Simulation summary

Crystal & Space group & Functional & Theoretical least direct gap [eV] & Theoretical band gap with spin-orbit coupling [eV] & experiment \\
\hline
rhombohedral La2ZnTiO6 & R-3, no. 148 & hybrid DFT (HSE06) & 4.85 & 4.85 & La2ZnTiO6 (P21/c): band gap = 3.9 eV (powder, diffuse reflectance) \\